Computed values

We ran GFN1-xTB (tight binding) on Ga₃PAs₂ in #25 (ε_biax = +3% in the (100) plane, all other strains zero) and found that its elastic strain energy is 17.76 meV per atom and its mean in-plane normal stress in the tension-positive convention is 3.774 GPa.
When Li2TaNbSe6 in R3 is calculated with MACE-MPA-0 (machine-learned potential), the volume is 23 Å³/atom.
As measured, RuO2 (P42/mnm) has a volume of 10.45 Å³/atom (diffraction). When fluorite ruthenium dioxide is calculated with MACE-MPA-0 (machine-learned potential), the volume is 10 Å³/atom.
We ran GW (G0W0@LDA) on Mg3SSe2 in P3m1 and found that its computed Eg (direct) is 3.708 eV.
We ran DFT-PBEsol on VMoN₂ in #187 (ε_biax = -1% in the (0001) plane) and found that its volume is 9 Å³/atom.
When Zr3Ti2NiSb3 in P63/mcm is calculated with DFT-PBE, the computed E_CBM − E_VBM over the mesh k-points only (may exceed the true Eg, taken as 0 if below 0.1 eV) is 0.00 eV.
We ran rSCAN on B2 ZrRu in #221 and found that its density of states within about 0.2 eV of the Fermi energy is 0.277 states/eV per atom and its ⟨vF⟩ is 7.141 10⁵ m/s.
We ran DFT-PBEsol on Nb₄AlTe₈ in #216 (ε_biax = -3% in the (111) plane) and found that its computed bandgap is 0.0 eV.
When HfZr₂SnO₈ in #115 is calculated with DFT-PBE, the electron band mass is 0.45 m0.
We ran PET-MAD-S 1.6 (machine-learned potential) on Ge₇S₂Se₅ in #71 and found that its volume is 22 Å³/atom.
We ran PET-OMat-S (machine-learned potential) on RuCoNiAl₆ in #164 (ordered P3̄m1 structure with 33% unlike-atom pairs) and found that its arithmetic mean of the Voigt and Reuss shear moduli is 39.12 GPa, its modulus of elasticity (Hill average) is 105.4 GPa, its maximum phonon frequency at Γ (simulation cell) is 311.3 cm^-1 and its total-energy difference E − E(ordered P3m1) is -0.056 meV per atom.
Experimentally, Ga2Se3 (Cc) has a volume of 24.56 Å³/atom (diffraction). We ran DFT (LDA) on Ga₂Se₃ (gallium(III) selenide) in #166 and found that its volume is 20 Å³/atom.
When Co5Cu in P-6m2 (-1.5% biaxial strain in the (0001) plane) is calculated with DFT-PBE, the strain perpendicular to the (0001) plane is 0.885 %.
We ran PET-OMat-S (machine-learned potential) on HfSnPt₂S₈ in #12 and found that its volume is 22 Å³/atom.
We ran LAK on ordered InSe₀.₅S₀.₅ in #164 (ε_biax = -4.5% in the (0001) plane, all other strains zero) and found that its computed bandgap is 1.8 eV.
When Sr₂TaO₂S₂ in #44 is calculated with MACE-MPA-0 (machine-learned potential), the lowest q = 0 optical phonon frequency ν_opt (minus sign if imaginary) is -72.76 cm^-1.
When KScO2 in R-3m (-1.6% biaxial strain in the (0001) plane) is calculated with MACE-MPA-0 (machine-learned potential), the elastic strain energy is 6.520 meV per atom and the mean in-plane normal stress in the tension-positive convention is -4.718 GPa.
We ran PET-OMat-S (machine-learned potential) on SnSi₆C₇ in #160 and found that its volume is 11 Å³/atom.
When Pt₃PdGeSi₃ in #6 (ε_biax = +0.8% in the (001) plane) is calculated with PET-MAD-S 1.6 (machine-learned potential), the volume is 15 Å³/atom.
We ran DFT-PBEsol on Sr2HfTiO6 in P4/mmm (-3% uniaxial strain along [100]) and found that its electron band mass is 0.58 m0.
We ran DFT (r2SCAN) on Li₂BiNbO₆ in #148 (ε_biax = +0.5% in the (0001) plane) and found that its harmonic mean of the directional hole effective masses is 2.088 m0.
We ran DFT-PBEsol on 3C-silicon carbide (ε_biax = +1% in the (001) plane) and found that its lowest q = 0 optical phonon frequency ν_opt (minus sign if imaginary) is 773.0 cm^-1.
We ran PBE0 on ordered Ca₀.₅Sr₀.₅TiO₃ in #38 and found that its computed Eg (direct) is 4.650 eV.
We ran DFT (r2SCAN) on VMo₂GeSi₅ in #8 and found that its volume is 13 Å³/atom.